DFT-HSE06 gives Mn2In2O7 (Fd-3m) a formation energy of -1.64 eV per atom.
r²SCAN+rVV10 gives the (111) surface plane of PdGeTe$_{4}$ (P2/m) a surface energy per unit area of 0.45 J/m2.
r²SCANh predicts that MnAuO2 (C2/m) has a total magnetic moment per atom of 0.00 μ_B/atom.
DFT-r2SCAN gives the (211) surface of Sr6In2O (Fm-3m) a surface energy per unit area of 0.54 J/m2.
DFT-HSE06 gives Pb$_{2}$S$_{5}$ (P1) a HSE06 hole complexity factor of 1.8, a minimum effective mass of holes over all directions at the HSE06 level of 0.34 m_e, a HSE06 hole effective mass along the heaviest direction of 4.49 m_e, a smallest HSE06-calculated vertical energy distance from the hole band to the next band near the VB edge of 0.70 eV, an assured HSE06 complexity factor for holes of 1.8 and an assured m*$_{DOS}$,h (HSE06) of 0.83 m_e.
Experimentally, SnNb2O6 (C2/c) has an optical gap of 2.33 eV (roughly, with about 2.45 eV in most powders from a flux, at an unstated temperature, by diffuse reflectance). DFT-HSE06 predicts that SnNb2O6 (C2/c) has a calculated VBM–CBM gap of 2.53 eV.
HSE06+D3 gives Pb18TiSnO22 (I4) a calculated VBM–CBM gap of 2.35 eV.
HSEsol predicts that SrMg$_{7}$Cd$_{24}$Te$_{32}$ (Fmm2) has a D$_{calc}$ of 5.34 g/cc and a decomposition energy ΔE$_{d}$ (compound minus competing phases) of 19 meV atom⁻¹.
DFT-r2SCAN gives KErTe$_{2}$ (R$\bar{3}$m) a formation energy of -1.65 eV per atom.
DD-RSH-CAM with spin-orbit coupling predicts that wurtzite CdS (P63mc) has a calculated lowest direct band-to-band transition energy minus band gap in DD-RSH-CAM of 0.00 eV.
DFT-HSE06 gives LaSb3Se6 (P21/m) a calculated smallest direct band-gap energy E$_{g}$,dir of 1.27 eV, a D$_{calc}$ of 5.39 g/cc and a decomposition energy ΔE$_{d}$ (compound minus competing phases) of -3 meV atom⁻¹.
DFT-r2SCAN gives NbNi$_{2}$Ir (Pmmn) a D$_{calc}$ of 12.78 g/cc, a decomposition energy ΔE$_{d}$ (compound minus competing phases) of 28 meV atom⁻¹, a crystal binding energy relative to isolated atoms of 6.12 eV per atom and an electronic DOS g(E$_{F}$) of 0.40 per eV per atom.
the study of adsorption in HSE06+D4 (starting from r²SCAN's structures) predicts that the (130) surface plane of Ta$_{4}$GaC$_{2}$ (Cmcm) has a ΔE$_{ads}$ of H (HSE06-D4) of -1.31 eV, a ΔE$_{ads}$ of Cl (HSE06-D4) of -2.54 eV and an E$_{ads}$(H) − E$_{ads}$(Cl) (HSE06+D4) of 1.23 eV.
DFT-r2SCAN gives Sc$_{24}$Rh$_{8}$CO$_{7}$ (P2/m) (without spin polarization) a mean atomic volume of 16.1 A^3/atom.
r²SCAN+rVV10 gives NaNb$_{6}$Te$_{8}$ (P$\bar{3}$) a mean atomic volume of 24.3 A^3/atom.
BEEF-vdW, on RPBE's structures predicts that the (001) surface of Dy3Ni3Ga8 (Immm) has an E$_{ads}$(H) from BEEF-vdW of -0.17 eV, a ΔE_CO* (BEEF-vdW) of -1.11 eV and a BEEF-vdW adsorption energy difference E$_{ads}$(H) − E$_{ads}$(CO) of 0.95 eV.
DFT-r2SCAN predicts that the (11$\bar{1}$) surface plane of Cu$_{8}$In$_{7}$VSe$_{8}$S$_{8}$ (C2) has a surface energy per unit area of 0.51 J/m2.
DFT-r2SCAN predicts that LuFe$_{10}$Si$_{2}$ (Immm) has an incompressibility of 143 GPa.
DFT-r2SCAN gives an isolated Cu solute atom in Sc$_{3}$Si$_{5}$ (P$\bar{6}$2m) an E$_{sol}$(Cu) of -0.44 eV, a Cu dissolution enthalpy under solute-saturated conditions of 0.05 eV and a ΔV$_{rel}$(Cu) of 2.7 Å^3.
Experimentally, TmCrO3 (Pnma) has an ordered moment of 2.58 μB (for Cr, 4.2 K). r²SCAN+U+rVV10 gives orthorhombic thulium orthochromite (remark: 4f moments left out) a maximum local magnetic moment of 2.36 μ_B, a spontaneous magnetization of 0.00 T and an energy change from FM to the most stable non-FM ordering of -22 meV per magnetic atom.
DFT-r2SCAN gives the (110) surface plane of V$_{6}$FeAl (Pm$\bar{3}$) a surface energy per unit area of 2.82 J/m2.
DFT-HSE06 predicts that ScSbO$_{4}$ (Pbcn) has a calculated VBM–CBM gap of 5.01 eV.
BEEF-vdW, on RPBE's structures predicts that the (10$\bar{1}$0) surface plane of Pt$_{2}$GaSi$_{2}$ (P6$_{3}$/mmc) has an E$_{ads}$(H) from BEEF-vdW of -0.39 eV, a ΔE_CO* (BEEF-vdW) of -0.47 eV and a BEEF-vdW adsorption energy difference E$_{ads}$(H) − E$_{ads}$(CO) of 0.09 eV.
DFT-r2SCAN predicts that La$_{24}$ZrTi$_{11}$O$_{60}$ (Pm) has a D$_{calc}$ of 5.45 g/cc, a decomposition energy ΔE$_{d}$ (compound minus competing phases) of 3 meV atom⁻¹ and a crystal binding energy relative to isolated atoms of 7.04 eV per atom.
DFT-r2SCAN gives Zr$_{7}$SiO$_{16}$ (P1) a D$_{calc}$ of 5.58 g/cc, a decomposition energy ΔE$_{d}$ (compound minus competing phases) of 95 meV atom⁻¹ and a crystal binding energy relative to isolated atoms of 7.31 eV per atom.
DFT-r2SCAN predicts that Na$_{2}$Ni(CN)$_{4}$·3H$_{2}$O (P$\bar{1}$) has a D$_{calc}$ of 1.83 g/cc, a decomposition energy ΔE$_{d}$ (compound minus competing phases) of 156 meV atom⁻¹ and a crystal binding energy relative to isolated atoms of 4.50 eV per atom.
DFT-HSE06 predicts that Cs8Mg3Sn(SeO4)8·24H2O (P-1) has a calculated VBM–CBM gap of 4.47 eV.
DFT-r2SCAN predicts that the (0001) surface plane of La$_{3}$IrPt (R3) has a surface energy per unit area of 0.88 J/m2.
DFT-r2SCAN gives Cr$_{2}$TaO$_{6}$ (P4$_{2}$/mnm) an elongation of the Wulff polyhedron of 1.5, a particle flatness (Wulff model) of 1, a surface energy weighted by Wulff facet area fractions of 1.21 J/m2, an energy of formation for a particle 5 nanometres in size of -2.504 eV per atom and a contribution of {001} to the surface area of the equilibrium crystal shape (ECS) of 2 %.
DFT-PBEsol gives the (021) surface plane of HfPtZn (Cmcm) an E$_{vac}$ − E$_{F}$ of 3.63 eV.
DFT-r2SCAN gives a neutral Zn monovacancy in ZnInAsTe (R3m) a total magnetic moment difference (cell with one vacancy minus perfect cell) of 0.00 μ_B.
the study of a defect (r²SCAN, against HSE06's band edges) gives a H interstitial defect in Cu$_{2}$CdSnSeS$_{3}$ (Cm) a ΔE$_{f}$ of the defect at midgap under optimal growth conditions for its formation of 1.34 eV.